| compound | space group | system | experimental value | theory | remark | result |
|---|---|---|---|---|---|---|
| SnPBr | P3m1 | - | - | r2SCAN+rVV10 | - | ρ 4.26 g/cm³; signed distance to the hull of all other phases (positive above) 160 meV per atom; cohesion energy 3.12 eV atom⁻¹ |
| CsSb2Br7 | I4/mmm | - | - | r2SCAN+rVV10 | - | ρ 4.52 g/cm³; signed distance to the hull of all other phases (positive above) 55 meV per atom; cohesion energy 2.60 eV atom⁻¹ |
| NaCu2Si | R-3m | - | - | phonons alone in r2SCAN, at 300 K | - | r2SCAN electron mean free path at room temperature 12.0 nm |
| LiBa2LaPb2 | P-4m2 | - | - | DFT-r2SCAN | - | ρ 6.12 g/cm³; signed distance to the hull of all other phases (positive above) -8 meV per atom; cohesion energy 3.25 eV atom⁻¹ |
| RbCo2As2 | I4/mmm | - | - | DFT-r2SCAN | - | average volume per atom 20.2 A^3/atom |
| KLaF4 | P4/mmm | - | - | r2SCAN, of the electrons alone, at long wavelengths | - | refractive index (RI) 1.491; linear birefringence 0.052 |
| Mn(OH)Br | P6_3mc | - | - | r2SCAN+rVV10 | - | maximum magnetic moment on an individual atom 4.20 Bohr magnetons; magnetisation μ_0M 0.00 T; E(lowest non-FM order) − E(FM) -13 meV per magnetic atom |
| Li2ZnSi | F-43m | - | Li2ZnSi (P-3m1): volume = 16.06 Å³/atom (diffraction) | DFT-r2SCAN | - | average volume per atom 13.6 A^3/atom |
| Hf2AuBe2 | I4/mmm | - | - | DFT-r2SCAN | the magnetic order is undecided | maximum magnetic moment on an individual atom 0.46 Bohr magnetons; magnetisation μ_0M 0.28 T; absolute value of the spin polarization at E_F 13 %; E(lowest non-FM order) − E(FM) 0.0 meV per magnetic atom |
| TeCl3F3 | R3 | - | - | r2SCAN+D4 | - | total magnetic moment per atom 0.00 μ_B/atom |
| KLi3TiSe4 | R3m | temperature: 300 | - | Boltzmann equation in PET-MAD (on a structure that the potential relaxed and DFT didn't) | - | phonon mean free path at which the normalized cumulative κ_L reaches 0.5 (BTE with an MLFF, T = 300 K) 27.5 nm |
| PbBr2Cl2 | C2/m | - | - | r2SCAN+rVV10 | without LO-TO splitting | top zone-centre optical mode 260 cm-1 |
| Pd7Be | R32 | - | - | DFT-r2SCAN | - | ρ 11.03 g/cm³; signed distance to the hull of all other phases (positive above) 72 meV per atom; cohesion energy 4.18 eV atom⁻¹; DOS at E_F 1.20 per eV per atom |
| CsH | P-6m2 | - | CsH (Fm-3m): volume = 32.40 Å³/atom (diffraction) | r2SCAN+rVV10 | - | average volume per atom 30.2 A^3/atom |
| ordered Hg0.5Cd0.5 | P4/mmm | - | - | r2SCAN+rVV10 | - | average volume per atom 22.4 A^3/atom |
| 2H-LiNbSe2 | - | - | - | DFT-r2SCAN | - | ρ 5.84 g/cm³; signed distance to the hull of all other phases (positive above) 38 meV per atom; cohesion energy 4.47 eV atom⁻¹ |
| α-CsReO4 | - | - | - | DFT-r2SCAN | - | average volume per atom 21.5 A^3/atom |
| tetragonal SrMoO4 | - | - | - | DFT-r2SCAN | - | hole effective mass in the heaviest direction 12.31 m_e; energy separation between the highest and second-highest valence bands at the VBM k-point 0.00 eV; minimum energy separation to the next conduction band for states near the CBM 0.10 eV; closest approach in energy of the top valence band to the next lower band around the VBM 0.00 eV |
| TlNbO3 | P4mm | - | - | vdW-DF-cx | - | total magnetic moment per atom 0.00 μ_B/atom |
| HgSiO3 | R-3 | - | - | a calculation of effective masses (r2SCAN on HSE06's structure, without spin-orbit coupling) | - | direction-averaged hole mass 1.45 m_e; m*_DOS,e 0.23 m_e; lightest principal electron mass 0.13 m_e; maximum directional electron effective mass 0.31 m_e; energy of the next band above the CBM at the same k-point, relative to the CBM 4.19 eV; hole density-of-states effective mass 6.04 m_e |
| W3O6(BO3)2 | P1 | - | - | DFT-HSE06 | - | calculated minimum direct band gap 3.70 eV |
| AuAlS2 | R-3m | - | - | r2SCAN+D4 | - | average volume per atom 19.1 A^3/atom |
| GeS2 | Cmc2_1 | - | GeS2 (phase not stated): formation enthalpy = -125.4 kJ/mol (298 K) | DFT-r2SCAN | - | formation enthalpy -0.36 eV atom⁻¹ |
| ScSbS3 | Pnma | temperature: 300 | - | Boltzmann equation in PET-MAD, on a structure that the potential relaxed and DFT didn't | - | orientationally averaged κ_ph at room temperature from the BTE with MLIP force constants 2.05 W/mK; lattice contribution to the thermal conductivity at room temperature, maximum over all directions (Boltzmann transport, machine-learnt potential) 2.25 W/mK; lattice thermal conductivity along the least conductive direction at room temperature (BTE, machine-learned potential) 1.93 W/mK; MLIP-based Boltzmann-transport lattice thermal conductivity anisotropy (highest/lowest direction) at room temperature 1.16; MLIP-BTE average κ_lat at room temperature with no isotope scattering 2.06 W/mK; mean ratio of phonon linewidth to phonon frequency at room temperature from the Boltzmann equation with MLIP force constants 2.8 % |